Simulation summary

hybrid DFT (HSE06) gives rhombohedral SrGeF6 in R-3 (remark: without LO-TO splitting) a highest zone-center phonon of 655 cm-1.
DFT (r2SCAN) predicts that orthorhombic BaPdBi2 in Cmcm (remark: without LO-TO splitting) has a highest zone-center phonon of 143 cm-1.
HSE06+D3(BJ) gives triclinic V2O5 in P-1 (+1% uniaxial strain along [100]) (remark: without LO-TO splitting) a highest zone-center phonon of 1103 cm-1. Experiment gives unstrained V2O5 (Pmmn) a highest zone-centre phonon of 992 cm⁻¹ (Raman spectroscopy).
GFN1-xTB (tight binding) predicts that Ga5P2As3 in I-4m2 (remark: without LO-TO splitting) has a highest zone-center phonon of 322 cm-1.
DFT-PBEsol predicts that orthorhombic ZrPtPd2 in Cmcm (remark: without LO-TO splitting) has a highest zone-center phonon of 208 cm-1.
hybrid DFT (HSE06) gives BaAg3Si in I4mm (remark: without LO-TO splitting) a highest zone-center phonon of 266 cm-1.
SevenNet-0 (machine-learned potential) gives cubic MgLaScCd in F-43m (+2% uniaxial strain along [100], other dimensions held) (remark: without LO-TO splitting) a highest zone-center phonon of 153 cm-1.
PET-OMat-S (machine-learned potential) gives rhombohedral ordered Cs2Se0.5Te0.5 in R-3m (remark: without LO-TO splitting) a highest zone-center phonon of 86 cm-1.
PET-MAD-S 1.6 (machine-learned potential) gives GaAlO2 in R-3m (-1.2% uniaxial strain along [1-100]) (remark: without LO-TO splitting) a highest zone-center phonon of 784 cm-1.
PET-MAD-S 1.6 (machine-learned potential) gives Ga2Al4N3As3 in Cm (+0.8% uniaxial strain along [100]) (remark: without LO-TO splitting) a highest zone-center phonon of 693 cm-1.
DFT-PBEsol gives trigonal ordered Hg0.5Zn0.5Se in P3m1 (remark: without LO-TO splitting) a highest zone-center phonon of 220 cm-1.
DFT-PBEsol gives orthorhombic ordered Ba0.25Sr0.5Ca0.25Se in Cmmm (+1.5% biaxial strain in the (010) plane) (remark: without LO-TO splitting) a highest zone-center phonon of 188 cm-1.
PET-OMAD-S (machine-learned potential) gives La2Ti2O7 in C2/m (remark: doubtful: it relaxed to a cell whose proportions differ from the given one's by over 8%; without LO-TO splitting) a highest zone-center phonon of 819 cm-1.
DFT (r2SCAN) gives cubic Li3Tl in Fm-3m (+1% biaxial strain in the (111) plane, other dimensions held) (remark: without LO-TO splitting) a highest zone-center phonon of 347 cm-1.
rVV10 predicts that SnSTe in P63mc (+1% uniaxial strain along [1-100]) (remark: without LO-TO splitting) has a highest zone-center phonon of 247 cm-1.
r2SCAN+D3(BJ) gives monoclinic ordered HfSe1.5Te0.5 in Cm (at 2 GPa) (remark: without LO-TO splitting) a highest zone-center phonon of 219 cm-1.